DFT results

[r2SCAN0] beta-K2SO4-type thallium selenate (remark: it relaxed far from the starting structure): a-axis lattice constant = 8.135 Å, lattice constant b = 5.841 Å, c-axis lattice parameter = 11.278 Å; vs experimental value: a = 7.939, b = 6.084, c = 10.965 Å (diffraction, on the paper's own axes)
[optB88-vdW] Tl4CdI6 (P4/mnc): a-axis lattice constant = 9.250 Å, c-axis lattice parameter = 9.706 Å; vs experimental value: a = 9.232, c = 9.601 Å (293 K, diffraction)
[PBE] ZrI3 (Pmmn): a-axis lattice constant = 6.681 Å, lattice constant b = 14.124 Å, c-axis lattice parameter = 8.194 Å; vs experimental value: a = 6.679, b = 12.594, c = 7.292 Å (293 K, diffraction, on the paper's own axes)
[rev-vdW-DF2] rhodochrosite (manganese carbonate): a-axis lattice constant = 4.778 Å, c-axis lattice parameter = 15.475 Å; vs experimental value: a = 4.775, c = 15.648 Å (single crystal, single-crystal X-ray diffraction)